Within r²SCAN, Mg₄PdRh [Cmmm, #65] is found to have a cell volume per atom of 17.4 Å^3/atom.
Within r²SCAN, Mn₄As₃ [C2/m, #12] (remark: not the ground state; doubtful) is found to have a cell volume per atom of 17.1 Å^3/atom.
Within PBE0, C₃H₅ClN₂S [P2₁/c, #14] is found to have a calculated direct gap E_g,dir of 6.185 eV.
Within PET-MAD-S 1.6 (machine-learned potential), LaLiF₄ [P4/mmm, #123] is found to have a lowest zone-center optical phonon frequency (negative if imaginary) of -180.6 1/cm.
Within HSE06, Hf₃Zr₃PtSb₂ [P6̄2m, #189] (+2% biaxial strain in the (0001) plane) (remark: doubtful) is found to have a strain energy E_s of 13.14 meV per atom.
SrCaTiO₄ [Cmcm, #63] was studied in MACE-MPA-0 (machine-learned potential), where its cell volume per atom equals 13.4 Å^3/atom.
wolframite indium orthotantalate (-3% uniaxial strain along [100]) was studied in PBEsol, where its distance from indium to the furthest atom in its first coordination sphere equals 2.216 Å and its mean lateral strain ε_lat equals 1.187 %.
Within LAK, HfZr₅C₃N₃ [Cm, #8] is found to have a DOS within ~0.4 eV of E_F of 0.266 states/eV per atom.
Pt₅PdCo₆ [Immm, #71] (+0.8% biaxial strain in the (001) plane) was studied in r²SCAN, where its magnetization M equals 1.22 μ_B/atom.
KGaBiH [P3m1, #156] was studied in r²SCAN, where its arithmetic mean of the Voigt and Reuss shear moduli equals 16.70 GPa, its VRH Young's modulus equals 40.85 GPa, its elastic stiffness constant C11 equals 68.69 GPa, its elastic stiffness constant C12 equals 19.65 GPa and its elastic stiffness constant C13 equals 10.90 GPa.
Within LAK, aluminium nitride [F4̄3m, #216] (at 3 GPa) is found to have a cell volume per atom of 10.4 Å^3/atom. Experiment gives AlN (P63mc) at ambient pressure a volume of 10.43 Å³/atom (diffraction).
Ir6Zn3Al2Ga [Cmmm] was studied in GAM, where its DOS within ~0.4 eV of E_F equals 0.306 states/eV per atom.